DFT results

Q: What does DFT (r2SCAN) give for TaV2In (space group P42/mmc)?
A: The cell volume per atom is 17.2 A^3/atom.

Q: What does DFT (r2SCAN) give for Mn2FeAl (space group Imm2)?
A: The cell volume per atom is 12.9 A^3/atom.

Task: estimate the DFT (r2SCAN) result for Ba3MgMn6Cu2As6Te2 (space group P3m1).
Answer: cell volume per atom 24.2 A^3/atom

Task: estimate the DFT (r2SCAN) result for CeVO4 (space group P21/m).
Answer: cell volume per atom 14.3 A^3/atom
Experiment gives CeVO4 (I41/amd) a volume of 14.73 Å³/atom (diffraction).

Q: What does DFT (r2SCAN) give for YMn3O5 (space group P3m1)?
A: The cell volume per atom is 12.8 A^3/atom.

Task: estimate the DFT (r2SCAN) result for maghrebite (MgAl2(AsO4)2(OH)2·8H2O).
Answer: cell volume per atom 8.5 A^3/atom
When it is measured, the volume is 8.80 Å³/atom (diffraction).

Task: estimate the r²SCAN+rVV10 result for AuInMoS4 (space group P-1).
Answer: cell volume per atom 21.9 A^3/atom

Task: estimate the r²SCAN+rVV10 result for alpha-Al2O3 (space group R-3c).
Answer: cell volume per atom 8.5 A^3/atom
As measured, it has a volume of 8.50 Å³/atom (diffraction).

Task: estimate the DFT (r2SCAN) result for Ba2Al2Te5 (space group Cmc2_1).
Answer: cell volume per atom 37.2 A^3/atom

Q: What does r²SCAN+rVV10 give for ScSb2 (space group P4/nmm)?
A: The cell volume per atom is 24.6 A^3/atom.

Task: estimate the DFT (r2SCAN) result for Co7Pt6 (space group R-3m).
Answer: cell volume per atom 13.1 A^3/atom

Task: estimate the DFT (r2SCAN) result for ErFeZn2 (space group C2/m).
Answer: cell volume per atom 17.5 A^3/atom

Q: What does vdW-DF3-opt2 give for perovskite CaMoO3?
A: The cell volume per atom is 11.7 A^3/atom.
In experiments on it, the volume is 11.84 Å³/atom (diffraction).

Q: What does DFT (r2SCAN) give for Sr2SnWO6 (space group R-3)?
A: The cell volume per atom is 14.0 A^3/atom.

Task: estimate the hybrid DFT (HSE06) result for zinc blende GeSi.
Answer: cell volume per atom 21.4 A^3/atom

Task: estimate the DFT (r2SCAN) result for SrRu2Te5 (space group I4/mcm).
Answer: cell volume per atom 35.4 A^3/atom

Q: What does DFT (r2SCAN) give for FeNi2Au (space group Cmcm)?
A: The cell volume per atom is 12.7 A^3/atom.

Q: What does r²SCAN+rVV10 give for CuAuSe (space group Cmcm)?
A: The cell volume per atom is 19.7 A^3/atom.

Task: estimate the DFT (r2SCAN) result for beryllium diboride (space group Cmcm).
Answer: cell volume per atom 7.7 A^3/atom

Task: estimate the DFT (r2SCAN) result for Nb3CrMn2Si3 (space group Amm2).
Answer: cell volume per atom 14.4 A^3/atom

Q: What does DFT (r2SCAN) give for Li3WO4(OH) (space group Cc)?
A: The cell volume per atom is 9.4 A^3/atom.

Q: What does DFT (r2SCAN) give for FeAgAl2 (space group P4/nmm)?
A: The cell volume per atom is 13.8 A^3/atom.

Task: estimate the DFT (r2SCAN) result for YSc3O6 (space group P2_1/m).
Answer: cell volume per atom 11.5 A^3/atom

Task: estimate the r²SCAN+U result for Ni7O8 (space group P-3m1).
Answer: cell volume per atom 9.5 A^3/atom

Task: estimate the DFT (r2SCAN) result for Co8Ga (space group I4/mmm).
Answer: cell volume per atom 11.1 A^3/atom

Task: estimate the r²SCAN+rVV10 result for BaAgSb (space group P-62m).
Answer: cell volume per atom 29.9 A^3/atom
Experimentally, BaAgSb (P63/mmc) has a volume of 30.99 Å³/atom (diffraction).

Task: estimate the DFT (r2SCAN) result for LuCoC (space group P4_2/mmc).
Answer: cell volume per atom 14.2 A^3/atom

Q: What does DFT (r2SCAN) give for CuGaGe2As4 (space group I-4)?
A: The cell volume per atom is 22.2 A^3/atom.

Q: What does r²SCAN+rVV10 give for CuInGe2P4 (space group Pmn2_1)?
A: The cell volume per atom is 20.4 A^3/atom.

Q: What does DFT-PBEsol give for Ba2CoN (space group I4/mcm)?
A: The cell volume per atom is 26.6 A^3/atom.

Task: estimate the DFT (r2SCAN) result for ZrWB4 (space group Cmmm).
Answer: cell volume per atom 9.9 A^3/atom

Task: estimate the DFT (r2SCAN) result for CaMo4Au2 (space group Amm2).
Answer: cell volume per atom 18.4 A^3/atom